r2SCAN meta-GGA run on NiCO3 (R-3c), spins alternating (10-10) planes finished: volume = 9 Å³ per atom; vs experiment: NiCO3 (R-3c): volume = 8.98 Å³/atom (diffraction)
DFT-LDA run on Na3SbS4 (I-43m) finished: theoretical smallest direct gap = 1.659 eV
DFT (PBEsol) run on ε-TaN (P-62m) finished: lattice constant a = 5.185 Å, lattice constant c = 2.897 Å, density = 14.40 g/cm³, mean distance to the nearest neighbour = 2.078 Å, shortest distance from N to its first shell of neighbours = 2.039 Å, longest distance from N to its first shell of neighbours = 2.155 Å; vs experiment: a = 5.196, c = 2.911 Å (powder, diffraction), density = 13800 kg/m³, or 13.8 g/cm³ (ε, hexagonal)
PET-MAD-S 1.6 (machine-learned potential) run on In2PBi (R3m), -0.8% uniaxial strain along [11-20] finished: volume = 31 Å³ per atom
DFT (PBEsol) run on InAlN2 (I-42d), +3.6% biaxial strain in the (001) plane, other dimensions held finished: theoretical smallest direct gap = 0.972 eV; vs experiment: Al0.5In0.5N (alloy, wurtzite, P63mc): optical gap = 2.56 eV (film, sputtered on sapphire, degenerate n-type 10^20-10^21 cm-3, Burstein-Moss shifted)
MACE-MPA-0 (machine-learned potential) run on Sc2InAlO6 (Cm) finished: formation energy = -3.0 eV per atom
DFT (PBE) run on 4H-ZnS, started as P63mc finished: energy relative to the R3m structure = 0.30 meV/atom
PET-OMat-S (machine-learned potential) run on zinc-blende CdS (F-43m) finished: volume = 26 Å³ per atom; vs experiment: volume = 24.81 Å³/atom (diffraction)
DFT (PBEsol) run on cubic CoGe, at 8 GPa finished: lowest optical phonon at the zone centre (negative if imaginary) = 152.3 cm⁻¹
DFT (PBEsol) run on InGa6AlN8 (Pm), -0.5% biaxial strain in the (010) plane finished: lattice constant a = 5.199 Å, lattice constant b = 3.221 Å, lattice constant c = 11.12 Å, density = 5.993 g/cm³, mean distance to the nearest neighbour = 1.937 Å, shortest distance from In to its first shell of neighbours = 2.088 Å
rigid-ion Morse (force field) run on BaTiO3 (Amm2), +0.75% biaxial strain in the (010) plane (remark: doubtful) finished: volume = 13 Å³ per atom; vs experiment: unstrained BaTiO3 (Amm2): volume = 12.85 Å³/atom (diffraction)
MACE-MPA-0 (machine-learned potential) run on La4Hf3O12 (R-3) finished: lowest optical phonon at the zone centre (negative if imaginary) = 63.87 cm⁻¹